DFT results

CeRhAs (space group Pnma) / PBE0 / spin contribution to the Ce magnetic moment 0.99 μB
Ce3Al (space group P63/mmc) / vdW-DF3-opt2 / spin contribution to the Ce magnetic moment 0.47 μB
skutterudite CeFe4P12 / MS2 / spin contribution to the Ce magnetic moment 0.41 μB
CeAl2 (space group Fd-3m) / r2SCAN0 / spin contribution to the Ce magnetic moment 1.06 μB; vs expt.: ordered moment = 0.63 μB (for Ce, site-averaged ordered moment)
CeB6 (space group Pm-3m) / r2SCAN+rVV10 / spin contribution to the Ce magnetic moment 0.93 μB; vs expt.: ordered moment = 0.7 μB (CaB6 type, for Ce, 1.3 K)
CsCeCdSe3 (space group Cmcm) / DFT (PBEsol) / spin contribution to the Ce magnetic moment 0.96 μB
CeCoIn5 (space group P4/mmm) / B3LYP / spin contribution to the Ce magnetic moment 1.05 μB / spin contribution to the Co magnetic moment 1.82 μB
CeSi (space group Pnma) / BLYP / spin contribution to the Ce magnetic moment 0.80 μB
CeRhIn5 (space group P4/mmm) / rVV10 / spin contribution to the Ce magnetic moment 0.80 μB; vs expt.: ordered moment = 0.59 μB (tetragonal HoCoGa5-type, single crystal, for Ce, neutron diffraction refinement)
Tl2CeP2S7 (space group P21/c) / DFT-LDA / spin contribution to the Ce magnetic moment 0.88 μB
Ce8Sb2S15 (space group I41cd) / DFT (PBEsol) / spin contribution to the Ce magnetic moment 0.90 μB
A-type Ce2O3 / r2SCAN+rVV10 / spin contribution to the Ce magnetic moment 0.89 μB